DFT results

## Cs2O (R-3m), (11-20) surface, 6.4 Å film
HSE06@PBE results
calculated smallest direct gap: 1.885 eV
experiment: bulk Cs2O (R-3m): smallest direct gap 2.2 eV (powder, 4.2 K, optical absorption)